Simulation summary

Co2ZrSi2 (I4/mmm), Pb_{Si}, 1 in every 10 substituted / DFT-HSE06 / DOS near EF (about ±0.4 eV): 0.313 states/eV per atom
Fr2SnI4 (I4/mmm), (100) surface, thickness t = 9.2 Å / TASK / electron affinity χ: 2.84 eV
MoP2 (Cmc21), (100) surface, 9.4 Å film / MS-PBEl / DOS near EF (about ±0.2 eV): 0.603 states/eV per atom
Ca4Tl4S4BrCl3 (R3m) / r2SCAN+rVV10 / volume: 28.0 Å3/atom
Ti6RuAlC4 (P-6m2), Ru_{Ti}^{0} (site 1 of 3), supercell size: 48 atoms / r2SCAN+rVV10 / DOS near EF (about ±0.4 eV): 0.385 states/eV per atom
aluminium tetraoxycarbide (Cmc21), Ge_{C}, 1 in every 6 substituted / DFT-HSE06 / calculated width of the largest electronic gap close to EF: 3.833 eV / calculated occupied-unoccupied gap: 3.833 eV
Sr2ZrTiO6 (I4/m), Ti_{Sr}^{0}, supercell size: 30 atoms / DFT-PBEsol (remark: doubtful: the moment doesn't fit the electron count, so bands are partly filled on this k-mesh) / total spin magnetic moment of the cell: 1.875 μB / maximum site-projected spin moment: 0.811 μB
B5PAs2Sb2 (Imm2) / DFT-PBEsol / enthalpy of formation: 0.13 eV per atom
rhombohedral LaCuO3, Sn_{Cu}, 1 in every 8 substituted / DFT-HSE06 (remark: doubtful: the cells may differ in a second way, such as a distortion that only some of them made, so their differences needn't come from the stated change) / DOS near EF (about ±0.4 eV): 0.100 states/eV per atom
SnGe5Se3Te3 (Cm), Va_{Ge}^{0} (site 1 of 5), supercell size: 36 atoms / DFT-HSE06 / calculated width of the largest electronic gap close to EF: 0.790 eV / calculated occupied-unoccupied gap: 0.000 eV
Sc2CuS (Cmcm), (110) surface, thickness t = 10.5 Å / HSEsol / work function: 3.03 eV
SiSO (I212121) / DFT-r2SCAN / shear modulus (VRH average): 29.64 GPa / E_VRH: 69.40 GPa / VRH Poisson's ratio: 0.171 / longitudinal acoustic velocity (polycrystalline average): 5.718 km/s / polycrystalline transverse sound velocity: 3.603 km/s / Debye temperature (elastic): 446.7 K
VCo2Si3 (R3m), (11-20) surface, thickness t = 7.5 Å / optB86b-vdW / work function: 4.86 eV
K2TeI4 (I4/mmm), Va_{I}^{0}, 28-atom supercell, referenced to the pure elements / PBEsol+D3 / defect formation energy: 2.55 eV
Ti8C3N5 (P-1), neutral N-on-C antisite (site 2 of 2), 32-atom cell, from the pure elements / DFT-PBEsol / defect formation energy: -1.85 eV
Cs4Ca4AsPSb2 (I4mm) / r2SCAN0 / volume: 39.6 Å3/atom
HfZrCo2Ni2Zn2 (P-4m2) / DFT-PBEsol / DOS near EF (about ±0.4 eV): 0.717 states/eV per atom / enthalpy of mixing ΔH_mix from the F-43m end members ZrCoNiZn and HfCoNiZn: 0.297 meV/atom
HfTaIr6 (Fm-3m) / DFT-PBEsol / longitudinal acoustic velocity (polycrystalline average): 5.345 km/s / polycrystalline transverse sound velocity: 3.086 km/s / Debye temperature (elastic): 414.9 K
CsAgTeS3 (P21/c), P_{S} (site 3 of 3), 1 in every 12 substituted / DFT-PBEsol / calculated width of the largest electronic gap close to EF: 1.089 eV / calculated occupied-unoccupied gap: 0.000 eV [observed: undoped CsAgTeS3 (β-KAgTeS3 type): band gap = 2.4 eV]
AlSnS2 (R-3m), (11-20) surface, thickness t = 8.6 Å / SCAN+rVV10 / DOS near EF (about ±0.2 eV): 0.225 states/eV per atom
HfSbSe4 (C2/m) / rVV10 / enthalpy of formation: -0.68 eV per atom
NbCrB8 (C2/m) / DFT-PBEsol / calculated band gap: 0.00 eV
MnRh4CuGa2 (P4/mmm) / DFT-r2SCAN (remark: not the ground state) / cell parameter a: 4.228 Å / c lattice constant: 5.977 Å
BaRuPF (P4/nmm) / DFT-r2SCAN / DOS near EF (about ±0.2 eV): 0.245 states/eV per atom
W7Cr6 (R-3m), (10-11) surface, thickness t = 4.1 Å / DFT-PBEsol / calculated band gap: 0.00 eV
YbPt2 (Fd-3m) / revTPSS / DOS near EF (about ±0.4 eV): 0.595 states/eV per atom
ScRu6P4 (P-6m2), Va_{Ru}^{0} (11-fold site), supercell size: 33 atoms / rMS-RPBEl / DOS near EF (about ±0.4 eV): 0.483 states/eV per atom
Ga4Al4N7P (Pm), Ge substituting for Al (site 1 of 4), 1 in 8 / MACE-MPA-0 (machine-learned potential) / energy of substitution: 2.61 eV
Y3Au4Ga2 (C2/m), (001) surface, thickness t = 7.7 Å / HISS+SOC / work function: 4.05 eV
ScIrGa2, film, in (110) orientation,, thickness ≈ 8 Å, indices referred to the ordered cell, Hf substituted for the outermost Sc / DFT-HSE06 / calculated band gap: 0.00 eV
Nb13Rh3 (Amm2) / DFT-HSE06 / DOS near EF (about ±0.4 eV): 0.640 states/eV per atom
neptunia (Fm-3m), (111) surface, thickness t = 12.3 Å / DFT-r2SCAN / calculated band gap: 0.83 eV [observed: NpO2 (Fm-3m): band gap = 2.85 eV (film, 295 K, optical absorption)]